formula & space group & case & method & remark & result & lab value \\
\hline
rhombohedral Si$_2$GeSn & R3m & (11$\bar{2}$0) surface, d$_{slab}$ = 4.1 Å, hydrogen termination & PET-OMAD-S (machine-learned potential) & - & surface formation energy with respect to the bulk and H$_2$ molecules 0.187 J/m^2 & - \\
rhombohedral InGaS$_2$ & R3m & - & PET-OMAD-S+D3(BJ) (machine-learned potential) & - & arithmetic mean of the Voigt and Reuss shear moduli 22.00 GPa; Young's modulus E in the Hill approximation 55.64 GPa; elastic stiffness c11 93.47 GPa; elastic stiffness c12 33.16 GPa; elastic stiffness c13 17.75 GPa; elastic stiffness c33 51.22 GPa & - \\
monoclinic Be$_{12}$Ta & C2/m & - & DFT (PBEsol) & - & density of states within about 0.4 eV of the Fermi energy 0.189 states/eV per atom & - \\
tetragonal Ta$_2$Co & I4/mcm & (101) surface, 5.8 Å thin film & r2SCAN meta-GGA & - & density of states within about 0.2 eV of the Fermi energy 1.209 states/eV per atom & - \\
hexagonal Al$_2$SeS & P$\bar{6}$m2 & P-for-Se substitution (P$_{\mathrm{Se}}$), 1-in-8 doping, with -2.25% equibiaxial strain parallel to (0001) & PBE+D3 & doubtful: the moment doesn't fit the electron count, so bands are partly filled on this k-mesh & total spin magnetic moment of the cell 0.778 Bohr magnetons; maximum site-projected spin moment 0.141 Bohr magnetons & - \\
L12 Fe$_3$Ga & - & (111) surface, 4.2 Å thin film & DFT (PBE) & doubtful & spin polarisation of the electronic states near the Fermi level -73.30 % & - \\
rhombohedral Ti$_2$CN & R$\bar{3}$m & neutral vacant Ti site (Va$_{\mathrm{Ti}}$), periodic cell with 28 atoms & r2SCAN meta-GGA & - & mean radial displacement of the defect's first coordination shell (positive outward) 0.088 angstrom; maximum change in position of a host atom 0.108 angstrom & - \\
TiSn3O8 & C222 & - & rigid-ion Morse (force field) & - & bulk elastic modulus 173 GPa & - \\
α-SnS & Pnma & (110) surface, 9.5 Å film & DFT (PBE) & - & valence band maximum below the vacuum level 5.16 eV & SnS (Pnma): ionisation energy 4.71 eV (single crystal, 300 K, XPS) \\
rhombohedral PbTiO$_3$ & R3m & - & DFT (PBE) & - & calculated bandgap energy 2.40 eV & - \\
orthorhombic PtNiSi$_2$ & Pmc2$_1$ & (010) surface, 17.6 Å thin film & DFT (PBEsol) & - & E$_{vac}$ − E$_F$ 4.60 eV & - \\
orthorhombic Ga$_2$AlP$_3$ & Imm2 & (100) surface, 3.9 Å thin film & HSE06@PBE & - & valence band maximum below the vacuum level 6.22 eV & - \\
rhombohedral Pb$_2$STe & R$\bar{3}$m & (11$\bar{2}$0) surface, 8.9 Å thin film & r2SCAN meta-GGA & - & mean distance to the closest neighbouring atom 2.822 angstrom; distance between the top and bottom atomic planes of the slab 6.952 angstrom; shortest nearest-neighbor distance 2.733 angstrom & - \\
Si3C2Ge & Imm2 & (100) surface, 8.1 Å film & DFT (PBE) & - & valence band maximum below the vacuum level 5.14 eV & - \\
monoclinic MgGeO$_3$ & C2/m & (001) surface, 17.2 Å thin film & r2SCAN meta-GGA & - & valence band maximum below the vacuum level 6.59 eV & - \\
anatase-type ZrO$_2$ & - & N-for-O substitution (N$_{\mathrm{O}}$), substituted fraction x = 1/20 & r2SCAN+rVV10 & - & calculated largest eigenvalue gap in the neighborhood of the Fermi level 2.192 eV; calculated energy gap between occupied and unoccupied states 1.466 eV & undoped ZrO2 (phase not stated): band gap 5.8 eV \\
rutile VO$_2$ & - & (100) surface, 4.6 Å thin film & DFT (PBE) & - & density of states within about 0.2 eV of the Fermi energy 0.419 states/eV per atom; spin polarisation of the electronic states near the Fermi level 99.80 %; maximum site-projected spin moment 1.023 Bohr magnetons & - \\
TiO & P-62m & (10-10) surface, 11.4 Å film & DFT (PBE) & - & density of states within about 0.2 eV of the Fermi energy 0.565 states/eV per atom & - \\
γ-LiFeO$_2$ & - & (001) surface, 6.3 Å thin film & rigid-ion Morse (force field) & not the ground state & specific surface energy 2.21 J/m^2 & - \\
monoclinic Bi$_2$Sb$_2$SeTe$_5$ & Cm & neutral vacant Bi site (Va$_{\mathrm{Bi}}$) (site 2 of 2), 30-atom cell, μ$_i$ = μ$_i$(pure element) & PBE+D3(BJ) & - & formation energy E$_f$ 2.51 eV & - \\
Cu2O & Pn-3m & neutral F interstitial, 24-atom cell & DFT (PBEsol) & doubtful: the moment doesn't fit the electron count, so bands are partly filled on this k-mesh & total spin magnetic moment of the cell 0.687 Bohr magnetons; maximum site-projected spin moment 0.074 Bohr magnetons & - \\
L21 MnAu$_2$Al & - & (110) surface, 6.7 Å thin film & DFT (PBEsol) & - & calculated bandgap energy 0.00 eV & - \\
In3Ga3Se5Te & Cm & - & PBE0@PBE & - & calculated bandgap energy 1.83 eV & - \\
Pb & Fm-3m & - & DFT (PBEsol) & - & isotropically averaged Drude plasma energy 9.452 eV; ⟨ρλ⟩ (orientational average) 8.016 10⁻¹⁶ Ω m² & plasma energy 7.36 eV (from a Drude fit to permittivity) \\
Mg2Ag4SiGeTe8 & C2 & - & DFT-LDA & - & mean atomic volume 29.9 Å³ per atom & - \\
rock-salt SnTe & - & neutral vacant Sn site (Va$_{\mathrm{Sn}}$), 32-atom supercell, Te-rich conditions & DFT (PBEsol) & doubtful & formation energy E$_f$ 0.38 eV & - \\
NaCl-type CrTe & - & (001) surface, 14.3 Å thin film & r2SCAN+rVV10 & doubtful: it includes the strain energy of another functional's geometry & specific surface energy 0.57 J/m^2 & - \\
trigonal CsRb$_3$WSeO$_6$ & P3 & - & PET-OMat-S+D3(BJ) (machine-learned potential) & - & bulk elastic modulus 21 GPa & - \\
B2 CsCl & - & - & WC & - & calculated bandgap energy 5.25 eV & band gap 8.3 eV \\
Sn2Si3C2Ge3 & R3m & - & SevenNet-l3i5 (machine-learned potential) & doubtful: it relaxed to a cell whose proportions differ from the given one's by over 8%; without LO-TO splitting & highest Γ-point phonon frequency 823 cm⁻¹ & - \\
hexagonal BN & P$\bar{6}$m2 & two-dimensional (2D) nanosheet, 2-layer & DFT (PBEsol) & doubtful & E$_{vac}$ − E$_{CBM}$ 1.66 eV & BN (cubic, F-43m): electron affinity -0.3 eV \\
CsRbO6Cl2 & R3m & I substituting for Cl (site 2 of 2), 1 in 6 & MACE-MPA-0+D3(BJ) (machine-learned potential) & - & ΔE$_{sub}$ -1.04 eV & - \\